Q: What does HSE06 give for BiAgRb₂F₆ [P2₁/c]?
A: The calculated band-gap energy is 4.4 eV.

Task: estimate the HSE06 result for LaCe2Y3S6 [C2/m].
Answer: calculated band-gap energy 0.0 eV

Task: estimate the r²SCAN+rVV10 result for C₁₁H₁₉Cl₂FeN₂PS [P1̄].
Answer: calculated band-gap energy 1.2 eV

Q: What does r²SCAN give for Ga₅IrTi₆ [Immm]?
A: The calculated band-gap energy is 0.0 eV.

Q: What does HSE06 give for ReURbO₆ [Imm2]?
A: The calculated band-gap energy is 0.8 eV.

Q: What does HSE06 give for C₅H₁₅NO₇P₂ [P1̄]?
A: The calculated band-gap energy is 7.8 eV.

Task: estimate the HSE06 result for BiAc₂Na₃S₆ [C2/m].
Answer: calculated band-gap energy 3.6 eV

Q: What does HSE06 give for IrKRbF₆ [P312]?
A: The calculated band-gap energy is 2.3 eV.

Task: estimate the HSE06 result for Pd2Pt [I4/mmm].
Answer: calculated band-gap energy 0.0 eV

Q: What does HSE06 give for ReSr₂O₃N [Cmcm]?
A: The calculated band-gap energy is 0.0 eV.

When GeP (C2/m) is measured, the band gap is 0.9 eV.
Task: estimate the HSE06 result for GeP (germanium phosphide) [Cmc2₁].
Answer: calculated band-gap energy 1.4 eV

Task: estimate the GW (G₀W₀@r²SCAN) result for Hf₃Ba₂O₈ [C2/m].
Answer: calculated band-gap energy 6.3 eV